DFT results

Task: estimate the DFT-r2SCAN result for Ag$_{2}$BeSiTe$_{3}$S (P1).
Answer: mean atomic volume 25.6 Å^3/atom

Task: estimate the HSE03 result for Sc2Bi2TeSe (P4mm).
Answer: mean atomic volume 26.0 Å^3/atom

Q: What does LAK give for In<sub>2</sub>B<sub>3</sub>N<sub>5</sub> (I-4m2) (P = 4 GPa)?
A: The mean atomic volume is 9.2 Å^3/atom.

Q: What does SevenNet-0 (machine-learned potential) give for In<sub>2</sub>Ga<sub>3</sub>As<sub>2</sub>Bi<sub>3</sub> (Imm2) ((001) plane strained biaxially by +0.75%)?
A: The mean atomic volume is 31.9 Å^3/atom.

Task: estimate the DFT-PBEsol result for In4AsSb3 (Fmm2).
Answer: mean atomic volume 33.0 Å^3/atom

Experiment gives unstrained Y2NCl3 (C2/m) a volume of 21.86 Å³/atom (diffraction).
Task: estimate the PET-OMAD-S (machine-learned potential) result for beta-Y<sub>2</sub>NCl<sub>3</sub> (+1.2% [010] uniaxial strain).
Answer: mean atomic volume 22.2 Å^3/atom

Task: estimate the PET-OMat-S (machine-learned potential) result for Ga2Al4As5P (P3m1).
Answer: mean atomic volume 23.1 Å^3/atom

Q: What does MACE-MPA-0 (machine-learned potential) give for PbGeSeO<sub>6</sub> (P312) (-1.5% [0001] uniaxial strain)?
A: The mean atomic volume is 13.2 Å^3/atom.

Q: What does PBEsol+D3 give for urea phase IV (CH<sub>4</sub>N<sub>2</sub>O)?
A: The mean atomic volume is 7.5 Å^3/atom.

Task: estimate the DFT-PBEsol result for BaSn<sub>2</sub>O<sub>3</sub> (C2/c) (P = 2 GPa).
Answer: mean atomic volume 19.4 Å^3/atom

Q: What does DFT-PBEsol give for W<sub>3</sub>VN<sub>4</sub> (Fmm2)?
A: The mean atomic volume is 9.7 Å^3/atom.

Task: estimate the CHGNet 0.3.0 (machine-learned potential) result for Li<sub>2</sub>CrBr<sub>4</sub> (C2/m) ((010) plane strained biaxially by +0.8%).
Answer: mean atomic volume 24.5 Å^3/atom